Simulation summary

DFT (LDA) gives Sn5Se6 in R-3m a calculated band gap of 0.00 eV.

DFT (LDA) predicts that MgSnPbSe3 in Imm2 (remark: doubtful) has a hole mass (harmonic mean over directions) of 0.185 m_e.

DFT (PBEsol) gives Zn3Pb2S4Se in R3m a formation energy of -0.55 eV/atom.

hybrid DFT (HSE06) gives Zn4Pd in Immm (remark: doubtful: it relaxed to a cell whose proportions differ from the given one's by over 8%) a formation energy of -0.31 eV/atom.

PET-MAD-S 1.6 (machine-learned potential) gives Pb4Po3Te in Pm-3m a shear modulus (Hill average) of 14.29 GPa, a Young's modulus (Hill average) of 38.05 GPa, an elastic constant C11 of 102.5 GPa, an elastic constant C12 of 5.12 GPa, an elastic constant C44 of 4.18 GPa and a Poisson's ratio (Hill average) of 0.331.

PET-MAD-S 1.6 (machine-learned potential) gives WNbTi2C3 in Cm (+2.4% biaxial strain in (001), no Poisson relaxation) an energy relative to the unstrained cell of 19.94 meV/atom and a mean in-plane stress, positive in tension of 10.94 GPa.

vdW-DF-C09 gives LiCN in Cc (P = 0.5 GPa) a calculated band gap of 4.70 eV.

G0W0+BSE gives delafossite CuYO2 in R-3m (+2.4% biaxial strain in (10-10), no Poisson relaxation) a binding energy of the lowest direct exciton of 1.145 eV, an energy of the lowest bright exciton of 3.487 eV and a refractive index at 589 nm with excitons of 2.315.

SevenNet-0 (machine-learned potential) predicts that Sn2AuCuCa in P-1 has a volume of 23.3 Å³/atom.

HSE12s gives VAu3SSe3 in R3m an electron effective mass of 2.48 m_e.

hybrid DFT (HSE06) predicts that BeMnSe2 in I-42d (remark: not the ground state) has a largest spin moment on one atom of 4.504 μB.

DFT (r2SCAN) predicts that Fe3Sn4 in C2/m has a lattice constant a of 12.49 Å, a lattice constant b of 4.205 Å, a lattice constant c of 5.344 Å, a density of 8.001 g/cm³, a mean distance to the nearest neighbour of 2.619 Å and a β of the conventional cell of 108.2 °.

DFT (PBEsol) gives BiSc2LiO6 in R3 (biaxial ε∥ = -0.75%, (0001) plane) (remark: doubtful) a hole mass (harmonic mean over directions) of 1.929 m_e.

DFT (PBEsol) gives MnSrCl4 in P2/m (in the CaMnCl4 lattice) a largest spin moment on one atom of 4.319 μB.

DFT (r2SCAN) gives TiTa2Sr3O9 in P-3m1 (-2.4% uniaxial strain parallel to [11-20]) a density of states within about 0.4 eV of the Fermi level of 0.227 states/eV per atom, an energy relative to the unstrained cell of 5.577 meV/atom and a uniaxial stress, positive in tension of -5.876 GPa.

HISS+SOC gives CoPtIr2Ge2Si6 in Pm (-1% biaxial strain in the (001) plane) a density of states within about 0.4 eV of the Fermi level of 0.215 states/eV per atom.

DFT (PBEsol) predicts that Ru8Si in I4/mmm (+1.2% uniaxial strain parallel to [110]) has a density of states within about 0.2 eV of the Fermi level of 0.926 states/eV per atom, an energy relative to the unstrained cell of 1.950 meV/atom and a uniaxial stress, positive in tension of 3.830 GPa.

MACE-MPA-0 (machine-learned potential) gives Ta2MgBa3Se9 in P-3m1 a formation energy of -1.25 eV/atom.

DFT (r2SCAN) predicts that Cu4Ag3 in I4/mmm has a lattice constant a of 2.880 Å, a lattice constant c of 23.64 Å, a density of 9.784 g/cm³, a mean distance to the nearest neighbour of 2.588 Å, a shortest distance from Ag to its first shell of neighbours of 2.688 Å and a longest distance from Ag to its first shell of neighbours of 3.143 Å.

DFT (PBEsol) predicts that Cs3O4F in I4/mmm (P = 8 GPa) has a volume of 18.9 Å³/atom.

hybrid DFT (HSE06) gives Zn4Pt5Co in P4/mmm (biaxial ε∥ = +1%, (001) plane) a calculated band gap of 0.00 eV.

DFT (r2SCAN) gives CuSrSeF in P4/nmm a calculated smallest direct gap of 1.760 eV. In experiments on CuSrSeF (P4/nmm), the band gap is 2.8 eV (film, UV-vis-NIR optical transmission).

SevenNet-0 (machine-learned potential) gives PbSnZn2As4 in Ama2 a shear modulus (Hill average) of 12.24 GPa, a Young's modulus (Hill average) of 33.91 GPa, a Poisson's ratio (Hill average) of 0.385, a longitudinal speed of sound in a polycrystal of 3.369 km/s, a transverse speed of sound in a polycrystal of 1.459 km/s and an elastic Debye temperature of 163.0 K.

EAM (force field) gives WPt4 in I4/m an elastic constant C44 of 52.62 GPa, a Poisson's ratio (Hill average) of 0.420, a longitudinal speed of sound in a polycrystal of 3.648 km/s, a transverse speed of sound in a polycrystal of 1.353 km/s and an elastic Debye temperature of 182.8 K.